Calculations on ordered MgMn₂Se₂Te₀.₅S₀.₅ (Cm) with GGA-PBEsol yield a density of 4.045 g/cm³, a mean distance to the nearest neighbour of 2.491 Å, a lattice constant a of 7.201 Å, a lattice constant b of 12.45 Å, a lattice constant c of 7.198 Å and a β of the conventional cell of 108.9 °.
With r²SCAN, we obtain for HfMo2VO8 (C222) (remark: not the ground state) a density of 6.013 g/cm³, a mean distance to the nearest neighbour of 1.977 Å, a lattice constant a of 5.479 Å, a lattice constant b of 10.06 Å, a lattice constant c of 5.506 Å and a mean distance from the Mo site to its 6 nearest neighbours of 2.012 Å.
With HSE06, we obtain for BaBi₂Sc₂O₇ (R32) a density of 5.105 g/cm³, a mean distance to the nearest neighbour of 2.053 Å, a lattice constant a of 5.851 Å, a lattice constant c of 24.92 Å and a mean distance from the Sc site to its 4 nearest neighbours of 1.977 Å.
With GGA-PBEsol, we obtain for NbW₃NiSi₇ (Pmm2) a density of 8.346 g/cm³, a mean distance to the nearest neighbour of 2.478 Å, a lattice constant a of 3.087 Å, a lattice constant b of 8.705 Å, a lattice constant c of 6.662 Å and a mean distance from the Nb site to its 8 nearest neighbours of 2.651 Å.
Calculations on CoCu3 (Pm-3m) with r²SCAN yield a density of 8.958 g/cm³, a mean distance to the nearest neighbour of 2.538 Å, a lattice constant a of 3.590 Å and a mean distance from the Cu site to its 12 nearest neighbours of 2.538 Å.
Calculations on AuAgSn4 (Imma) with r²SCAN yield a density of 8.507 g/cm³, a mean distance to the nearest neighbour of 2.872 Å, a lattice constant a of 8.997 Å, a lattice constant b of 13.39 Å and a lattice constant c of 10.10 Å.
Calculations on Y₃Ni₄Ge₄ (Immm) with r²SCAN yield a density of 7.178 g/cm³, a mean distance to the nearest neighbour of 2.596 Å, a lattice constant a of 4.071 Å, a lattice constant b of 6.685 Å, a lattice constant c of 13.47 Å and a mean distance from the Ni site to its 5 nearest neighbours of 2.508 Å.
With r²SCAN, we obtain for LiBi₄Ta₃O₁₄ (C2/c) a density of 8.954 g/cm³, a mean distance to the nearest neighbour of 2.009 Å, a lattice constant a of 13.06 Å, a lattice constant b of 7.628 Å, a lattice constant c of 12.23 Å and a β of the conventional cell of 101.6 °. As measured, LiBi4Ta3O14 (C2/c) has a = 13.043, b = 7.595, c = 12.268 Å (polycrystal, X-ray diffraction, on the paper's own axes).
Calculations on CuOF (C2/m) with r2SCAN+D3(BJ) yield a density of 4.666 g/cm³ and a β of the conventional cell of 103.1 °.
Calculations on Mg₂CdBr₆ (C2/m) with HSE06+D3 yield a density of 4.162 g/cm³, a mean distance to the nearest neighbour of 2.684 Å, a lattice constant a of 17.12 Å, a lattice constant b of 3.892 Å, a lattice constant c of 7.905 Å and a β of the conventional cell of 104.1 °.
Calculations on Mn₂CoIn (F-43m) (under biaxial strain of +1.2% in the (001) plane) with GGA-PBEsol (remark: doubtful) yield a density of 8.806 g/cm³, a mean distance to the nearest neighbour of 2.590 Å, a shortest distance from Mn to its first shell of neighbours of 2.590 Å, a longest distance from Mn to its first shell of neighbours of 2.590 Å and a strain normal to the (001) plane of -1.479 %.
Calculations on MgVIr₄Ga₂ (P4/mmm) with GGA-PBEsol yield a density of 14.76 g/cm³, a mean distance to the nearest neighbour of 2.608 Å, a lattice constant a of 4.279 Å, a lattice constant c of 6.046 Å and a mean distance from the Ir site to its 14 nearest neighbours of 2.793 Å.
With GGA-PBEsol, we obtain for LiLuPdGe (F-43m) a density of 9.297 g/cm³, a mean distance to the nearest neighbour of 2.756 Å, a lattice constant a of 6.365 Å and a mean distance from the Pd site to its 8 nearest neighbours of 2.756 Å.
With GGA-PBEsol, we obtain for Ag₄CaBi₂ (C2/m) a density of 9.458 g/cm³, a mean distance to the nearest neighbour of 2.903 Å, a lattice constant a of 8.531 Å, a lattice constant b of 4.608 Å, a lattice constant c of 8.188 Å and a β of the conventional cell of 104.0 °.
With GGA-PBEsol, we obtain for CdY (Pm-3m) a density of 6.691 g/cm³, a mean distance to the nearest neighbour of 3.190 Å, a lattice constant a of 3.683 Å and a mean distance from the Cd site to its 8 nearest neighbours of 3.190 Å. In the lab, it shows a = 3.719 Å (diffraction).
With GGA-PBEsol, we obtain for Na₂H₄ScO₄Cl (P4/nmm) a density of 2.089 g/cm³, a mean distance to the nearest neighbour of 1.407 Å, a lattice constant a of 7.851 Å, a lattice constant c of 5.013 Å and a mean distance from the Sc site to its 4 nearest neighbours of 1.982 Å.
Calculations on CeGa (R-3m) with GGA-PBEsol yield a density of 8.318 g/cm³, a mean distance to the nearest neighbour of 3.037 Å, a lattice constant a of 3.037 Å, a lattice constant c of 15.74 Å and a shortest distance from Ga to another atom of 3.037 Å.
Calculations on IrSn (Pm-3m) with r²SCAN yield a density of 14.85 g/cm³, a mean distance to the nearest neighbour of 2.827 Å, a lattice constant a of 3.264 Å and a shortest distance from Ir to another atom of 2.827 Å.
Calculations on CSe2 (Pbcn) with HSE06+D3 yield a density of 2.765 g/cm³, a mean distance to the nearest neighbour of 1.687 Å, a lattice constant a of 6.338 Å, a lattice constant b of 8.257 Å, a lattice constant c of 7.802 Å and a mean distance from the Se site to its first shell of neighbours of 1.687 Å.
With HSE06+D3, we obtain for C₆H₅FN₂S₂ (P2₁/c) a density of 1.671 g/cm³, a mean distance to the nearest neighbour of 1.250 Å, a lattice constant a of 5.840 Å, a lattice constant b of 17.70 Å, a lattice constant c of 7.374 Å and a β of the conventional cell of 101.1 °.
With GGA-PBEsol, we obtain for CrFe5Tl2 (I4/mmm) a density of 11.13 g/cm³, a mean distance to the nearest neighbour of 2.473 Å, a lattice constant a of 4.343 Å and a mean distance from the Tl site to its 14 nearest neighbours of 2.895 Å.
Calculations on SnTaS₂Te₂ (P3m1) with r2SCAN+D3(BJ) yield a density of 6.752 g/cm³, a mean distance to the nearest neighbour of 2.649 Å, a lattice constant a of 3.703 Å, a lattice constant c of 12.82 Å and a mean distance from the Sn site to its 3 nearest neighbours of 2.593 Å.
Calculations on Pt₃Ag₇ (Amm2) with GGA-PBEsol yield a density of 13.88 g/cm³, a mean distance to the nearest neighbour of 2.800 Å, a lattice constant a of 4.043 Å, a lattice constant b of 4.027 Å, a lattice constant c of 19.70 Å and a mean distance from the Ag site to its 12 nearest neighbours of 2.835 Å.
Calculations on AgPSe2 (R-3m) with r²SCAN yield a density of 6.117 g/cm³, a mean distance to the nearest neighbour of 2.678 Å, a lattice constant a of 3.778 Å, a lattice constant c of 19.55 Å and a mean distance from the P site to its 6 nearest neighbours of 2.630 Å.